{"formula": "Nb5CN4", "sg": "R-3m", "case": "at 9 GPa", "xc": "DFT (PBEsol)", "volume [Å³/atom]": 10.3}
{"formula": "Hf3Se4Te2", "sg": "C2/m", "case": "at 1.5 GPa", "xc": "PET-OMat-S (machine-learned potential)", "volume [Å³/atom]": 27.0}
{"formula": "Ge3SeTe2", "sg": "C2/m", "case": "at 3 GPa", "xc": "PET-OMat-S (machine-learned potential)", "volume [Å³/atom]": 24.3}
{"formula": "AlGaIn2O6", "sg": "P-6m2", "case": "-2% biaxial strain in the (11-20) plane", "xc": "DFT-LDA", "total energy per atom referenced to zero strain [meV atom⁻¹]": 8.087, "average of the two in-plane principal stresses (tension taken as positive) [GPa]": -5.792}
{"formula": "copper antimony disulphide (CuSbS2)", "sg": "Pnma", "xc": "HSE06 hybrid DFT", "calculated Eg^dir [eV]": 1.813, "experiment": "smallest direct gap 1.45 eV (powder, diffuse reflectance)"}
{"formula": "CoCs3Br5", "sg": "I4/mcm", "xc": "r2SCAN meta-GGA", "volume [Å³/atom]": 39.5, "experiment": "volume 37.39 Å³/atom (diffraction)"}
{"formula": "Pt6FeMn", "sg": "P4/mmm", "xc": "DFT (PBEsol)", "remark": "doubtful", "N(EF) [states/eV per atom]": 0.760, "electron spin polarization in an energy window around EF [%]": -0.61}
{"formula": "MgSn2ZnO4", "sg": "P3m1", "xc": "DFT (PBEsol)", "crystal density [g cm⁻³]": 5.388, "average nearest-neighbor distance [angstrom]": 2.052, "lattice parameter along the a axis [angstrom]": 3.310, "unit-cell parameter c [angstrom]": 12.70, "average distance from the Sn site to its 4 nearest neighbors [angstrom]": 2.353}
{"formula": "ZnMgO2", "sg": "P3m1", "case": "-1.5% biaxial strain in the (0001) plane", "xc": "DFT (PBE)", "static dielectric constant κ": 7.6}
{"formula": "V2Nd2O7", "sg": "Fd-3m", "case": "+1.5% biaxial strain in the (001) plane", "xc": "DFT (PBEsol)", "magnetic moment per atom [Bohr magnetons per atom]": 0.73}
{"formula": "In6Se7", "sg": "P21/m", "case": "-0.8% uniaxial strain along [010]", "xc": "DFT (PBEsol)", "volume [Å³/atom]": 25.2, "experiment": "unstrained In6Se7 (P21): volume 25.55 Å³/atom (diffraction)"}
{"formula": "NbTaY2O8", "sg": "C2", "case": "+2.4% uniaxial strain along [100]", "xc": "MACE-MPA-0 (machine-learned potential)", "volume [Å³/atom]": 12.9}
{"formula": "W7Na", "sg": "P-4m2", "case": "-3% biaxial strain in the (110) plane", "xc": "PET-OMAD-S (machine-learned potential)", "volume [Å³/atom]": 15.5}
{"formula": "ScBSb2", "sg": "Pmma", "xc": "DFT-LDA", "volume [Å³/atom]": 20.8}
{"formula": "Zn3SSe2", "sg": "I-4m2", "xc": "optB88-vdW", "formation energy from the elements [eV atom⁻¹]": -0.79}
{"formula": "ZnWO4", "sg": "P2/c", "xc": "DFT (PBEsol)", "remark": "without LO-TO splitting", "highest Γ-point phonon frequency [cm^-1]": 879, "experiment": "highest zone-centre phonon 906.9 cm⁻¹ (wolframite, 298 K, highest Raman-active mode, Ag; infrared modes not listed, Raman spectroscopy)"}